First-principles data

Q: What does rev-vdW-DF2 give for monoclinic W6S8Te3Se [Cm]?
A: The theoretical density is 8.199 g/cm³, the average distance from each atom to its closest neighbor is 2.496 Å, the a is 40.41 Å, the b lattice parameter is 3.264 Å, the c-axis length is 5.646 Å and the lattice parameter β (conventional cell) is 97.76 degrees.

Task: estimate the HSE06 hybrid DFT result for monoclinic Pb4CaTe2Se3 [Cm].
Answer: theoretical density 7.276 g/cm³, average distance from each atom to its closest neighbor 3.043 Å, a 14.05 Å, b lattice parameter 6.291 Å, c-axis length 9.924 Å and lattice parameter β (conventional cell) 134.9 degrees

Task: estimate the DFT (PBEsol) result for LaFe2AsN [Cmcm].
Answer: theoretical density 8.067 g/cm³, average distance from each atom to its closest neighbor 2.061 Å, a 3.826 Å, b lattice parameter 10.70 Å, c-axis length 6.828 Å and avg. NN distance (Fe) 1.757 Å
When it is measured, a = 3.799, b = 11.115, c = 7.187 Å (300 K, powder X-ray diffraction, on the paper's own axes).

Task: estimate the r2SCAN meta-GGA result for monoclinic Ti2KCsO12I2 [C2].
Answer: theoretical density 3.965 g/cm³, average distance from each atom to its closest neighbor 2.006 Å, a 13.81 Å, b lattice parameter 8.978 Å, c-axis length 5.182 Å and lattice parameter β (conventional cell) 111.6 degrees